DFT results

According to DFT-HSE06, Cs2GeI6 (Fm-3m) (-3.6% uniaxial strain along [110], other dimensions held) (remark: doubtful: the step to a band edge, which was taken from another method's bands, may not hold here) has a calculated band gap of 0.00 eV.

At the MACE-MPA-0 (machine-learned potential) level, Zr$_{5}$PbBa$_{4}$O$_{15}$ (Cmmm) shows a lowest optical phonon at the zone centre (negative if imaginary) of -98.72 cm⁻¹.

At the PET-OMat-S (machine-learned potential) level, Cd5S3Se2 (R3m) (at 4 GPa) shows a volume of 25.8 Å³/atom.

According to PET-OMat-S (machine-learned potential), cinnabar-phase CdTe has a shear modulus (Hill average) of 14.89 GPa, a Young's modulus (Hill average) of 39.65 GPa, an energy relative to the wurtzite structure of 97.30 meV/atom, a Poisson's ratio (Hill average) of 0.331, a longitudinal speed of sound in a polycrystal of 3.094 km/s and a transverse speed of sound in a polycrystal of 1.554 km/s. Experiment gives CdTe (F-43m) a shear modulus of 14.2 GPa. Experiment gives CdTe (zincblende, F-43m) a Young's modulus of 37 GPa, a Poisson's ratio of 0.41, a longitudinal speed of sound of 3.4 km/s (300 K) and a transverse speed of sound of 1.7 km/s (300 K).

At the DFT-PBE level, Al$_{2}$Ga$_{3}$Sb$_{5}$ (R3m) shows a volume of 30.1 Å³/atom.

At the optB88-vdW level, GeSiCSn (Pmm2) shows a density of states within about 0.2 eV of the Fermi level of 0.329 states/eV per atom and a mean Fermi velocity of 7.457 10⁵ m/s.

According to DFT-r2SCAN, MoW$_{3}$GeSi$_{7}$ (Amm2) (+3% biaxial strain in the (010) plane, other dimensions held) has a mean distance to the nearest neighbour of 2.641 Å, a shortest distance from Ge to its first shell of neighbours of 2.680 Å and a longest distance from Ge to its first shell of neighbours of 2.737 Å.

According to DFT-PBE, Fe7Co4Ni3 (P4/mmm) has a volume of 11.5 Å³/atom.

At the DFT-r2SCAN level, Hf$_{4}$N$_{3}$ (I4/mmm) (+1% biaxial strain in the (001) plane, other dimensions held) shows a mean distance to the nearest neighbour of 2.232 Å, a shortest distance from Hf to its first shell of neighbours of 2.180 Å and a longest distance from Hf to its first shell of neighbours of 2.282 Å.

According to PET-MAD-S 1.6 (machine-learned potential), MoSiC$_{2}$ (R3m) (-2.4% biaxial strain in the (10-10) plane) has an energy relative to the unstrained cell of 19.64 meV/atom and a mean in-plane stress, positive in tension of -11.35 GPa.

According to DFT-PBE, SnGe$_{3}$Te$_{4}$ (R$\bar{3}$m) (+0.8% biaxial strain in the (10-10) plane) has an energy relative to the unstrained cell of 1.080 meV/atom and a mean in-plane stress, positive in tension of 0.737 GPa.

According to PW91, In2MoO6 (P42/mnm) has a calculated smallest direct gap of 0.876 eV.

According to DFT-PBE, ZrNb2CN2 (P-3m1) has a density of 7.697 g/cm³, a mean distance to the nearest neighbour of 2.239 Å, a lattice constant a of 3.184 Å, a lattice constant c of 7.790 Å and a mean distance from the Zr site to its 6 nearest neighbours of 2.267 Å.

According to PET-MAD-S 1.6 (machine-learned potential), CdSiMoO6 (P312) (remark: without LO-TO splitting) has a highest zone-center phonon frequency of 799 cm-1.

At the DFT-PBEsol level, Mg$_{4}$SSe$_{3}$ (Pm) shows a formation energy of -1.27 eV/atom.

At the DFT-PBEsol level, Cu$_{2}$NiCo (P3m1) (-0.8% biaxial strain in the (0001) plane) shows a density of states within about 0.2 eV of the Fermi level of 0.658 states/eV per atom, a spin polarisation near the Fermi level of -34.55 %, a largest spin moment on one atom of 1.647 μB, an energy relative to the unstrained cell of 2.199 meV/atom and a mean in-plane stress, positive in tension of -3.457 GPa.

At the DFT-r2SCAN level, Nb$_{4}$TaN$_{5}$ (Amm2) (-0.8% biaxial strain in the (001) plane) shows a lattice constant a of 2.856 Å, a lattice constant b of 2.927 Å, a lattice constant c of 25.68 Å, a density of 9.633 g/cm³, a mean distance to the nearest neighbour of 2.215 Å and a shortest distance from N to its first shell of neighbours of 2.206 Å.

At the DFT-PBEsol level, NbPb$_{2}$LaO$_{6}$ (Amm2) shows a formation energy of -2.27 eV/atom.

According to DFT-PBEsol, YScTi2O7 (C2) has a volume of 13.7 Å³/atom.

According to HSE06@PBE, Al$_{4}$As$_{3}$Sb (Cm) (+1% biaxial strain in the (010) plane, other dimensions held) has a calculated band gap of 1.48 eV.

According to revPBE, SnSiC$_{2}$ (P3m1) has a mean electron effective mass of 0.41 m_e.

At the PBE+SOC level, NbZrPb$_{2}$O$_{6}$ (P4/mmm) (at 10 GPa) shows a density of states within about 0.2 eV of the Fermi level of 0.368 states/eV per atom.

According to MACE-MPA-0 (machine-learned potential), SnZnO$_{3}$ (Pca2$_{1}$) has a shear modulus (Hill average) of 66.54 GPa, a Young's modulus (Hill average) of 173.6 GPa, a Poisson's ratio (Hill average) of 0.304, a longitudinal speed of sound in a polycrystal of 5.950 km/s, a transverse speed of sound in a polycrystal of 3.156 km/s and an elastic Debye temperature of 464.7 K.

At the DFT-PBE level, AlGa$_{3}$Sb$_{4}$ (P$\bar{4}$m2) shows a formation energy of -0.16 eV/atom.

At the SevenNet-0 (machine-learned potential) level, layered alpha-AlLiO$_{2}$ shows a volume of 8.3 Å³/atom. Measurements on AlLiO2 (P41212) find a volume of 10.52 Å³/atom (diffraction).

According to PET-MAD-S 1.6 (machine-learned potential), a two-dimensional crystal of In$_{2}$Te$_{3}$ has a mean in-plane Young's modulus of the sheet of 56.44 N/m.

At the PBE+D3(BJ) level, ZnSiO$_{3}$ (C2/m) shows a mean electron effective mass of 0.37 m_e.

According to DFT-PBE, a two-dimensional crystal of PbSnSSe (remark: doubtful) has an ionization energy of 3.77 eV.

At the PBE+D3(BJ) level, GaIn$_{2}$Sb$_{3}$ (I$\bar{4}$m2) shows a volume of 33.3 Å³/atom.

According to DFT-PBE, Ti2Fe4SnC (P4/mmm) (remark: doubtful) has a density of states within about 0.2 eV of the Fermi level of 0.275 states/eV per atom.

At the PW91 level, alpha-Ta$_{2}$C (+1% biaxial strain in the (0001) plane) shows a volume of 14.2 Å³/atom. Measurements on unstrained Ta2C (P-3m1) find a volume of 13.77 Å³/atom (293 K, diffraction).

According to DFT (LDA), AlBNP (P3m1) (remark: without LO-TO splitting) has a highest zone-center phonon frequency of 895 cm-1.